ordered Hg₀.₅Cd₀.₅Sb₀.₅P₁.₅ in P4₁ | DFT (r2SCAN) | density 5.60 g/cm³ | energy above competing phases 100 meV/atom | cohesive energy 2.38 eV/atom
HoHCl₂ in P6₃/mmc | r2SCAN+rVV10 | volume 19.1 Å³ per atom
Th₄C₃As in R3̄m | DFT (PBEsol) | density 10.52 g/cm³ | energy above competing phases 18 meV/atom | states at Fermi level 0.37 per eV per atom
shandite-type SnInCo₃S₂ | DFT (r2SCAN) | formation energy -0.33 eV per atom
TaTiHf₂Pb₂BaKS₁₂ in Pm, gap: own, wavelength: 248, period: 100, width: 30, height: 150 | r2SCAN, with independent particles | film's refractive index n at 248 nm 2.52 | film's extinction coefficient k at 248 nm 1.74
PdSi₃P₄ in I4̄2m | DFT (r2SCAN) | calculated band gap 0.46 eV
Cs₄RbSiBiAs₂ in P2₁/m, (101̄)-oriented surface | DFT (r2SCAN) | ionization potential 1.80 eV
GaPtLi in P3̄m1 | DFT (PBEsol) | bulk modulus 110 GPa
cobalt antimony sulfide in Pbca, temperature: 900, carriers: electrons, doping: 19 | r2SCAN's bands with HSE06's correction to the gap (with spin-orbit coupling) | calculated band gap with spin-orbit coupling 1.32 eV [lab value: CoSbS (Pbca): band gap = 0.62 eV (single crystal, 10 K, absorption edge in optical conductivity)]
ordered SiSe₁.₂S₀.₈ in I4̄ | DFT (r2SCAN) | net magnetic moment 0.00 μB per atom
Hf₂Mg₆N₆ClF in Fm3̄m | DFT (r2SCAN) | net magnetic moment 0.00 μB per atom
monoclinic copper niobate in P2₁/c | Meep, on r2SCAN+U with the gap of HSE06 | wire-grid extinction ratio at 365 nm 0.2 dB | wire-grid transmittance at 365 nm 96 %
Mg3Sb2 in I-42d, temperature: 300, bands: hse06, carriers: electrons, doping: 19 | AMSET without the carriers' screening of phonons (r2SCAN's bands fitted to HSE06's, with spin-orbit coupling) | Seebeck coefficient with 10¹⁹ electrons per cm³ at 300 K by AMSET -221 μV/K | peak power factor with electrons at 300 K by AMSET 10.0 μW/(cm K²) | peak power factor with electrons at 300 K by AMSET along the best axis 10.8 μW/(cm K²) | ratio of the best axis's peak power factor with electrons at 300 K by AMSET to the worst axis's at that doping 1.3 | peak figure of merit with electrons at 300 K for an assumed lattice 0.21
Ta₂BC in Cmcm | DFT (r2SCAN) | net magnetic moment 0.00 μB per atom
ScMgRhSn in F-43m, (310) surface | DFT (PBEsol) | surface energy 1.05 J/m²
CoFe₂ in Cmcm | DFT (r2SCAN) | volume 11.5 Å³ per atom
PdZr₆As₂ in P6̄2m | a learned potential, quasi-harmonic to first order, on a structure that the potential relaxed and DFT didn't | mean linear thermal expansion at 300 K by a learned potential 7.7 10⁻⁶/K | mean linear thermal expansion from 300 to 1000 K by a learned potential 8.0 10⁻⁶/K | mean Grüneisen parameter at 300 K by a learned potential 1.55 | thermal pressure coefficient at 300 K by a learned potential 3.07 MPa/K | thermal expansion along a at 300 K by a learned potential 4.9 10⁻⁶/K | thermal expansion along b at 300 K by a learned potential 4.9 10⁻⁶/K
Y₃ONS₂ in C2/m | DFT (r2SCAN) | bulk modulus 90 GPa
silicon arsenide in P2₁/m | DFT (r2SCAN) | density 3.44 g/cm³ | energy above competing phases 39 meV/atom | cohesive energy 3.85 eV/atom [lab value: SiAs (C2/m): density = 3.76 g/cm³]
alpha-cristobalite germanium dioxide | DFT (r2SCAN) | shear modulus 26 GPa | Young's modulus 54 GPa [lab value: GeO2 (amorphous, vitreous): shear modulus = 18.1 GPa (298 K), Young's modulus = 43.3 GPa (298 K)]
NiKF₅ in P2₁ | DFT (r2SCAN) | lattice thermal conductivity along a at 300 K by the Boltzmann equation in r2SCAN 0.73 W/(m K) | lattice thermal conductivity along b at 300 K by the Boltzmann equation in r2SCAN 1.39 W/(m K) | lattice thermal conductivity along c at 300 K by the Boltzmann equation in r2SCAN 0.94 W/(m K) | free path beyond which half of the heat is carried at 300 K by the Boltzmann equation in r2SCAN 7.7 nm | mean lattice thermal conductivity with one isotope of each element at 300 K by the Boltzmann equation in r2SCAN 1.04 W/(m K) | share of the heat-carrying phonons' scattering that is by four-phonon collisions at 300 K by the Boltzmann equation in r2SCAN 16.0 %
orthorhombic sodium tantalate in Pnma | DFT (r2SCAN) | density 7.15 g/cm³ | cohesive energy 6.41 eV/atom [lab value: density = 7.127 g/cm³ (single crystal)]
NiFe₂Si in Fm3̄m, (211)-oriented surface | DFT (r2SCAN) | surface energy 1.23 J/m²
niobium nitride in R3̄m | DFT (PBEsol) | shear modulus 156 GPa | Young's modulus 406 GPa [lab value: NbN (hexagonal epsilon-NbN, P63/mmc): shear modulus = 200.5 GPa (ceramic, 300 K, ultrasonic interferometry); NbN (ε, hexagonal, P63/mmc): Young's modulus = 480 GPa]
ordered Ta₀.₇₅Nb₀.₂₅ in Pm3̄n | DFT (r2SCAN) | shear modulus 46 GPa | Young's modulus 127 GPa
AgBe3AlO5 in P-3m1, temperature: 300 | Boltzmann equation in r2SCAN | mean lattice thermal conductivity at 300 K by the Boltzmann equation in r2SCAN 62.87 W/(m K) | lattice thermal conductivity in r2SCAN at 300 K in the worst direction 15.46 W/(m K) | ratio of the lattice thermal conductivity in r2SCAN at 300 K in the best direction to that in the worst 5.6 | mean width of the phonons, as a share of their frequency, in r2SCAN at 300 K 0.5 % | share of the lattice thermal conductivity that is tunnelling between modes at 300 K by the Boltzmann equation in r2SCAN 0.72 %
magnesium molybdate in C2/m | DFT (r2SCAN) | electronic permittivity 2.43 | lowest optical vibration at Γ -28 cm⁻¹ | highest vibration at Γ, with the longitudinal shift 1018 cm⁻¹
KAu4Ga6 in I4/mmm | DFT (r2SCAN) | volume 20.4 Å³ per atom
Mg₂LaLi in F4̄3m, (310)-oriented surface | DFT (r2SCAN) | work function 2.91 eV
Y₉Ba₂P₈ in P3̄m1 | r2SCAN+rVV10 | density 4.32 g/cm³ | energy above competing phases 29 meV/atom | cohesive energy 5.36 eV/atom | states at Fermi level 0.30 per eV per atom
MoHf in Pm3̄m, (210)-oriented surface | DFT (r2SCAN) | surface energy 2.20 J/m²
Bi₄Sc₃ThLa₂Sb₂ in C2/m, spin-orbit: if heavy | Eliashberg theory (on r2SCAN's linear response, with PBEsol's spin-orbit correction) | superconducting temperature by isotropic Eliashberg theory in r2SCAN, with any correction for spin-orbit coupling 0.0 K | superconducting temperature by anisotropic Eliashberg theory in r2SCAN, with any correction for spin-orbit coupling 0.0 K | electron-phonon coupling λ in r2SCAN, with any correction for spin-orbit coupling 0.15 | logarithmic mean energy of the phonons that couple in r2SCAN, with any correction for spin-orbit coupling 12.9 meV | Sommerfeld coefficient γ in r2SCAN, with any correction for spin-orbit coupling 9.32 mJ/(mol K²) | product of λ and the phonons' mean square energy 36 meV²